Computed values

With rev-vdW-DF2, we obtain for a freestanding sheet of boron nitride (+1% biaxial strain in its plane) an energy relative to the unstrained structure of 5.680 meV/atom and an average in-plane stress σ2D (+ tensile, − compressive) of 3.393 N/m.

Calculations on AgCuS (space group Cmcm) (-2.4% uniaxial strain along [100]) with HSEsol yield a calculated minimum direct energy gap of 0.762 eV. When unstrained AgCuS (room-temperature orthorhombic (beta), Cmc21) is measured, the band gap is 1.25 eV (powder, 300 K, diffuse reflectance).

Calculations on hexagonal B₂NP (space group P6̄m2) (at 2 GPa) with PBE+D3(BJ) yield a mean atomic volume of 12.3 Å³ per atom.

Calculations on monoclinic N₄Si₂Zr (space group Pm) with DFT (PBE) yield an E_form of -0.97 eV atom⁻¹.